formula & symmetry & case & functional & atomic volume [Å3/atom] & expt. \\
\hline
GaAlNSb & R3m & - & PBE+D3(BJ) & 17.8 & - \\
W-Ru compound WRu & P4/mmm & - & PET-MAD-S 1.6 (machine-learned potential) & 14.8 & - \\
Li2AgSn & F-43m & - & PBEsol & 17.1 & volume 17.58 Å³/atom (diffraction) \\
Ca4CI4 & I4/mmm & at 4.5 GPa & r2SCAN+D3(BJ) & 26.5 & - \\
ordered Cd0.5Zn0.5O & Pmc21 & +1% uniaxial strain along [001] & PET-OMAD-S (machine-learned potential) & 13.8 & - \\
In3Al3N4As2 & P3m1 & - & PET-OMAD-S (machine-learned potential) & 16.7 & - \\
W-Mo-Cu-Al compound WMoCuAl5 & P4/mmm & - & PBE & 14.8 & - \\
Ta-Cu compound TaCu & P-6m2 & - & BLYP & 16.1 & - \\
SnSi4Ge5 & Imm2 & - & PET-OMAD-S (machine-learned potential) & 22.5 & - \\
BN & Fmm2 & - & GFN1-xTB (tight binding) & 9.3 & BN (F-43m): volume 5.91 Å³/atom (diffraction) \\
ordered In0.5Ga0.25Al0.25P & P-4m2 & -1% biaxial strain in the (001) plane & PBEsol & 22.5 & - \\
B27 TiSi & - & +0.8% biaxial strain in the (010) plane & PBEsol & 14.7 & - \\
Nb4VC2N3 & Cm & -1% biaxial strain in the (001) plane & PBEsol & 10.2 & - \\
ordered W0.5Mo0.5Te2 & P21/m & - & PBE+D3(BJ) & 24.5 & - \\
tin molybdenum oxide (SnMoO4) & Cmmm & +1.5% biaxial strain in the (001) plane & MACE-MPA-0 (machine-learned potential) & 12.6 & - \\
SnGe2O6 & C2 & +2.4% biaxial strain in the (001) plane & TPSS & 16.3 & - \\